Computed values

chalcopyrite CuGaS2 in I-42d; rev-vdW-DF2; calculated Eg (direct): 0.449 eV [lab value: band gap 2.4 eV]
MoO2 in R3m; HSE06+D3(BJ); atomic volume: 10.8 Å³/atom [lab value: MoO2 (P21/c): volume 10.96 Å³/atom (diffraction)]
Rh2PdZn3 in P4/mmm, pressurized to 8 GPa; PET-OMAD-S (machine-learned potential) (remark: without LO-TO splitting); ω_max(Γ): 247 cm⁻¹
Rb2AuBr in Cmcm, constrained to the Rb2AuCl lattice; DFT-HSE06; calculated E_gap: 0.79 eV
ZnCdO2 in P4/mmm; DFT-r2SCAN (remark: without LO-TO splitting); ω_max(Γ): 492 cm⁻¹
LiLa2AuO2Se2 in P-4m2, (001) in-plane biaxial strain of +0.8%; DFT-r2SCAN; calculated Eg (direct): 1.586 eV
Ge6SiO8 in F-43m; MACE-MPA-0 (machine-learned potential); min. optical phonon freq. at Γ (imag. as negative): -86.13 cm⁻¹
CaZn2Al in R-3m; DFT-PBEsol; room-temperature resistivity: 20.0 micro-ohm cm
WCuAl in P4/nmm; BEEF-vdW; calculated E_gap: 0.00 eV
Mg7Sn in Fm-3m; DFT-PBEsol; room-temperature resistivity: 8.6 micro-ohm cm
AuSn in I4/mmm; LAK; average DOS within approximately ±0.2 eV of the Fermi level: 0.420 states/eV per atom
TiGe in Immm; DFT-HSE06; average DOS within approximately ±0.2 eV of the Fermi level: 0.560 states/eV per atom
SrAu2Sn2 in I4/mmm; TPSS; average DOS within approximately ±0.2 eV of the Fermi level: 0.433 states/eV per atom
BaSr3Cl8 in Pm-3m; HSE06+BSE; refractive index at 589 nm including excitonic effects: 1.867
NaLaRuH6 in F-43m; r²SCAN+SOC; atomic volume: 10.8 Å³/atom
CuCoS2 in P21/m; GW (G₀W₀@r²SCAN); calculated E_gap: 1.03 eV